Simulation summary

DFT (PBEsol) predicts that zinc telluride (ZnTe) (F4̄3m, no. 216) (+1.2% uniaxial strain along [001]) has a mean atomic volume of 28.0 A^3/atom. Measurements on unstrained ZnTe (F-43m) find a volume of 28.08 Å³/atom (diffraction).